First-principles data

ordered Mg0.2Zn0.8S (R3m), +1.5% (0001) biaxial strain
functional: PBE0
calculated VBM–CBM gap: 3.9 eV

ordered Al0.75Ga0.25Bi (P-43m), -1% (001) biaxial strain
functional: r2SCAN+D3(BJ)
calculated VBM–CBM gap: 0.0 eV

alpha-quartz SiO2 (P3221)
functional: HSE06@PBE
calculated VBM–CBM gap: 7.5 eV
expt.: band gap = 8.9 eV (α-quartz)

Ga5InP6 (P3m1)
functional: HSE06@PBE
calculated VBM–CBM gap: 2.0 eV

scandium niobate (Cmmm)
functional: r²SCAN
calculated VBM–CBM gap: 2.6 eV
expt.: ScNbO4 (monoclinic wolframite-type, P2/c): band gap = 4.8 eV (powder, UV-vis diffuse reflectance)

ZrTi3Si2Ge2 (Pm), -0.5% biaxial strain in the (001) plane
functional: GGA-PBEsol
calculated VBM–CBM gap: 0.0 eV

ordered Zr0.5Hf0.5Si (Pmmn), fixed ZrTiSi2 cell
functional: DFT-LDA
calculated VBM–CBM gap: 0.0 eV

zinc-blende aluminum arsenide (F-43m)
functional: WC
calculated VBM–CBM gap: 1.3 eV
expt.: band gap = 2.16 eV

ZnSnO2 (P4mm)
functional: HSE06@PBE
calculated VBM–CBM gap: 2.2 eV

ordered CdS0.5Te0.5 (P3m1), +1.5% (0001) biaxial strain
functional: r2SCAN+D3(BJ)
calculated VBM–CBM gap: 0.6 eV

hexagonal lanthanum oxysulfide
functional: GW (G0W0@PBE)
calculated VBM–CBM gap: 5.0 eV

Cd3S2Se (P3m1)
functional: PBE0@PBE
calculated VBM–CBM gap: 2.4 eV

GeO6Si2 (C2)
functional: PBE0
calculated VBM–CBM gap: 7.3 eV

Cd5Se2Te3 (R3m)
functional: GGA-PBEsol
remark: doubtful: the gap is so narrow that the bands may be crossed or inverted
calculated VBM–CBM gap: 0.1 eV
expt.: CdSe0.4Te0.6 (alloy): band gap = 1.32 eV (minimum of gap versus composition)

MgZn2O3 (P3m1), at 16 GPa
functional: HSE06@PBE
calculated VBM–CBM gap: 3.3 eV
expt.: MgZn2O3 (alloy, P63mc): band gap = 3.99 eV (film, optical transmission)

LuRbSe2 (R-3m), strained +4.5% in shear between [11-20] and [1-100]
functional: GGA-PBE
calculated VBM–CBM gap: 1.9 eV

AlAs5Ga7P3 (Pm), (001) in-plane biaxial strain of +2%, no out-of-plane cell relaxation
functional: HSE06@PBE
calculated VBM–CBM gap: 1.4 eV

ordered WS1.5Se0.5 (R3m)
functional: PBE+D3(BJ)
calculated VBM–CBM gap: 0.8 eV

lanthanum aluminate (P3m1)
functional: PBE0
calculated VBM–CBM gap: 4.6 eV
expt.: LaAlO3 (R-3c): band gap = 5.6 eV (single crystal, optical measurement)

In2CuSn (C2/m), at 0.5 GPa
functional: GGA-PBEsol
calculated VBM–CBM gap: 0.0 eV

In3N7Sc4 (R-3m), +2% (0001) biaxial strain
functional: AM05
calculated VBM–CBM gap: 1.1 eV

orthorhombic perovskite barium titanate
functional: DFT-LDA
calculated VBM–CBM gap: 2.0 eV
expt.: BaTiO3 (perovskite): band gap = 3.2 eV (approximate, undoped)

BaPI (Cc), +2.4% biaxial strain in the (100) plane, other dimensions held
functional: GGA-PBE
calculated VBM–CBM gap: 0.2 eV

ordered GeS0.5Te0.5 (Pm)
functional: r2SCAN+rVV10
calculated VBM–CBM gap: 0.0 eV